| Crystal | Space group | Functional | Calculated least direct gap [eV] | experiment |
|---|---|---|---|---|
| rock-salt SrSe | Fm-3m | PBE0 | 4.42 | smallest direct gap = 4.47 eV (single crystal, optical spectra) |